Calculated properties

With LDA, we obtain for Ni3Co2Cu (P-3m1, No. 164) a net spin moment of 0.8 μ_B/atom.
Calculations on L12 trinickel aluminide with r2SCAN+rVV10 yield a net spin moment of 0.2 μ_B/atom. As measured, Ni3Al (Pm-3m) has a saturation moment per atom of 0.0563 μB (magnetization measurement).
Calculations on Ta2AlCo5 (C222) (+1.2% uniaxial strain along [100]) with LDA yield a net spin moment of 0.2 μ_B/atom.
With HSE06, we obtain for Co4GeSi (P4/mmm) (on the lattice of Pt4GeSi) (remark: doubtful: the cell isn't fully relaxed) a net spin moment of 1.2 μ_B/atom.
With r²SCAN, we obtain for ordered TiGa0.5Al0.5 (Fm-3m, No. 225) (on the lattice of Sc2GaAl) a net spin moment of 0.5 μ_B/atom.
With vdW-DF-cx+U, we obtain for copper niobate (P-1, No. 2) (remark: not the ground state) a net spin moment of 0.1 μ_B/atom.
Calculations on Fe3NiB2 (Fmm2, No. 42) with HSE06 yield a net spin moment of 1.4 μ_B/atom.
Calculations on Co5Al (Cmmm, No. 65) with r²SCAN yield a net spin moment of 1.4 μ_B/atom.
Calculations on ordered FrMnBr0.5Cl2.5 (Amm2, No. 38) (+0.8% uniaxial strain along [100]) with HSE06 (remark: not the ground state) yield a net spin moment of 1.0 μ_B/atom.
Calculations on Lu2FeZnO6 (R-3) with PBEsol+SOC yield a net spin moment of 0.2 μ_B/atom.
Calculations on CoNi5 (P-62m, No. 189) with r²SCAN yield a net spin moment of 0.9 μ_B/atom.
With WC, we obtain for Sm2Rh6BC (Fm-3m, No. 225) a net spin moment of 1.0 μ_B/atom.
Calculations on WMn2Pt (P4/mmm, No. 123) (+1.6% uniaxial strain along [110], other dimensions held) with PBEsol yield a net spin moment of 0.5 μ_B/atom.
Calculations on Fe2CoSn3 (Cmmm) with PBEsol yield a net spin moment of 0.4 μ_B/atom.
With PBEsol, we obtain for TiAl3-type VPt3 a net spin moment of 0.1 μ_B/atom. In experiments on it, the saturation moment per atom is 0.025 μB (4.2 K, high-field magnetization to 150 kOe).
With r2SCAN+D3(BJ), we obtain for Ta2SnVS8 (Pmm2) (remark: doubtful) a net spin moment of 0.1 μ_B/atom.